Simulation summary

SrCuCrF₇ in C2/c
functional: r2SCAN meta-GGA
mean atomic volume: 14.0 Å3/atom

cadmium hydroxide in P3̄m1
functional: HSE06 hybrid DFT
calculated smallest valence-to-conduction band separation at the same k-point: 3.84 eV

Fe₅Co₂Ge in Fmmm
functional: DFT (PBE)
mean atomic volume: 11.7 Å3/atom

bismuth chromite in R3̄
functional: r2SCAN+U
mean atomic volume: 15.4 Å3/atom
observed: BiCrO3 (C2/c): volume = 11.77 Å³/atom (50 K, diffraction)

Na₄LiF₅ in R3̄m
functional: r2SCAN meta-GGA
mass per unit volume: 2.85 g/cm3
E_coh: 4.00 eV per atom

TlPt2Se3 in P-3m1
functional: r2SCAN+rVV10
mass per unit volume: 10.00 g/cm3
energy above the convex hull of competing phases: -64 meV atom⁻¹
E_coh: 4.28 eV per atom

Sm₂CrN₃ in Immm, spin-restricted
functional: DFT (PBE)
mass per unit volume: 8.02 g/cm3
electronic DOS g(E_F): 0.75 per eV per atom

Sc₃RhO₆ in R3
functional: HSE06 hybrid DFT
calculated smallest valence-to-conduction band separation at the same k-point: 3.86 eV

platinum ditelluride in P6₃/mmc
functional: r2SCAN+rVV10
net spin moment: 0.00 μB per atom

GeNBr in Pca2₁
functional: r2SCAN+D4
net spin moment: 0.00 μB per atom

CoCr₃O₆ in R3̄, transition: Néel
functional: r2SCAN+U fit to orders, Monte Carlo
Néel temperature from energy mapping: 200 K

Pd₂AgCd₃ in P4/mmm
functional: r2SCAN meta-GGA
shear modulus μ: 25 GPa
modulus of elasticity in tension: 70 GPa

Li3Ni2RuO6 in C2, element: Ru
functional: PBEsol+U+V (U and V by linear response)
highest PBEsol+U+V on-site magnetic moment: 1.68 Bohr magnetons

Sr₂ZnO₂I₂ in P3̄m1
functional: r2SCAN+rVV10
mass per unit volume: 4.37 g/cm3
energy above the convex hull of competing phases: 245 meV atom⁻¹
E_coh: 4.00 eV per atom

KFe₂O₄ in C2/m
functional: r2SCAN+U
calculated smallest valence-to-conduction band separation at the same k-point: 1.09 eV

niobium oxide dichloride in C2
functional: r2SCAN meta-GGA
net spin moment: 0.00 μB per atom